{"formula": "BaNd2CuO5", "sg": "P4/mbm", "xc": "r²SCAN0", "remark": "4f moments left out", "net magnetic moment [μB/atom]": 0.11}
{"formula": "scheelite-type PbWO4", "sg": "I41/a, no. 88", "xc": "AM05", "isotropic shear modulus [GPa]": 24.4, "isotropic Young's modulus [GPa]": 65.5, "isotropic Poisson's ratio": 0.341, "elastic constant C11 [GPa]": 106, "elastic constant C12 [GPa]": 62.2, "elastic constant C13 [GPa]": 49.0}
{"formula": "iron carbide Fe7C3", "sg": "Pnma, no. 62", "xc": "OFR2", "spin moment of Fe [μB]": 2.00}
{"formula": "potassium silver vanadium sulfide K2AgVS4", "sg": "Fddd, no. 70", "xc": "DFT-PBE", "lattice constant b [Å]": 13.250, "lattice constant c [Å]": 22.741, "experiment": "a = 5.807, b = 12.939, c = 22.296 Å (diffraction, on the paper's own axes)"}